Calculated properties

compound & symmetry & expt. & functional & volume by a learned potential, on a structure that it relaxed and DFT didn't [Å³ per atom] & formation energy by a learned potential, on a structure that it relaxed and DFT didn't [eV per atom] & energy above rivals by a learned potential, on a structure that it relaxed and DFT didn't [meV per atom] \\
\hline
Mo2Tc5BeB2 & P4/mbm & - & a learned potential, on a structure that the potential relaxed and DFT didn't & 12.12 & -0.178 & 128 \\
Ca3CTe & Pm-3m & - & a learned potential, on a structure that the potential relaxed and DFT didn't & 25.01 & -0.664 & 175 \\
KPd2H2 & I4/mmm & - & a learned potential, on a structure that the potential relaxed and DFT didn't & 15.73 & -0.154 & 60 \\
AuScSe2 & R-3m & - & a learned potential, on a structure that the potential relaxed and DFT didn't & 25.45 & -1.114 & 111 \\
Li2Ti3NbN5 & #156 & - & a learned potential, on a structure that the potential relaxed and DFT didn't & 9.26 & -1.376 & 59 \\
Li4Tc6Pd2H3 & #164 & - & a learned potential, on a structure that the potential relaxed and DFT didn't & 11.53 & -0.218 & 48 \\
MoBeGe & P63/mmc & - & a learned potential, on a structure that the potential relaxed and DFT didn't & 12.73 & 0.046 & 287 \\
GaTeCl & #198 & GaTeCl (Pnnm): volume = 28.80 Å³/atom (diffraction) & a learned potential, on a structure that the potential relaxed and DFT didn't & 27.93 & -0.787 & 90 \\